First-principles data

Ni₂TiBaSb₂ in R3m, rhombohedral was studied in PBEsol+SOC, where its density of electronic states g(E) within roughly 0.2 eV on either side of the Fermi level equals 0.429 states/eV per atom.
Within PBEsol, MoZr₃Si₄ in Pm, monoclinic is found to have a density of electronic states g(E) within roughly 0.2 eV on either side of the Fermi level of 0.579 states/eV per atom.
SrHfSb2S2 in P4mm was studied in PET-OMAD-S (machine-learned potential), where its average volume per atom equals 23.7 Å3/atom.
V in Im3̄m, cubic (at 20 gigapascals) was studied in PET-OMAD-S (machine-learned potential), where its average volume per atom equals 11.7 Å3/atom. Measurements on V (Im-3m) at ambient pressure find a volume of 13.85 Å³/atom (300 K, diffraction).
SnPS3 in P21/c (+0.75% biaxial strain in the (001) plane) was studied in PBE, where its E_strain equals 0.228 meV/atom and its avg. in-plane stress (+ = tension) equals 0.242 GPa.
Within PBEsol, ZrSiO₄ in Cmmm, orthorhombic (at 6 gigapascals) is found to have a lowest q = 0 optical phonon frequency ν_opt (minus sign if imaginary) of 110.5 1/cm.
Within PBEsol, BaCoFeAs2 in I-4m2 (-1% biaxial strain in the (001) plane) is found to have a relative change in the (001) interplanar spacing of 1.090 %.
Within PBE+D3(BJ), Al4TeSe2S in P3m1 (+1.5% biaxial strain in the (0001) plane, other dimensions held) (remark: without LO-TO splitting) is found to have a maximum zone-center phonon frequency (no LO-TO splitting) of 453 1/cm.
clausthalite (PbSe) (uniaxial strain ∥ [110]: +1%) was studied in rev-vdW-DF2, where its theoretical density equals 8.067 g/cm³, its average distance from each atom to its closest neighbor equals 3.084 angstrom, its min. Pb–1NN distance equals 3.084 angstrom, its d_max from Pb to its first coordination shell equals 3.091 angstrom and its average lateral strain equals -0.320 %. As measured, unstrained PbSe (clausthalite, Fm-3m) has a density of 8.1 g/cm³ (288 K).
BiAgCs₂IBr₅ in I4mm, tetragonal was studied in PBE+D3(BJ), where its directional harmonic mean hole mass ⟨1/mh*⟩⁻¹ equals 0.333 m_e.
Within PBE, Ga₃AsSb₂ in Imm2, orthorhombic (uniaxial strain ∥ [010]: +1%) is found to have a d_max from Ga to its first coordination shell of 2.701 angstrom and an average lateral strain of -0.220 %.
Ta2NbN3 in P3 (-1.6% uniaxial strain along [11-20]) was studied in r2SCAN, where its E_strain equals 4.313 meV/atom and its longitudinal stress in uniaxial tension (+) or compression (−) equals -7.172 GPa.
PbAgLiN₂ in P4̄m2, tetragonal was studied in PBE (remark: without LO-TO splitting), where its maximum zone-center phonon frequency (no LO-TO splitting) equals 447 1/cm.
Within SevenNet-0 (machine-learned potential), Al₆N₅Sb in P3m1, trigonal is found to have a lowest q = 0 optical phonon frequency ν_opt (minus sign if imaginary) of 20.12 1/cm.
Within PBEsol, Al₂YLuO₆ in P4/mmm, tetragonal (at 8 gigapascals) is found to have an average volume per atom of 9.5 Å3/atom.
SnSi₅Ge₆ in Pm, monoclinic (sheared by +1.8% between the [010] and [100] axes) was studied in PBE, where its E_strain equals 1.217 meV/atom and its shear stress component equals 0.937 GPa.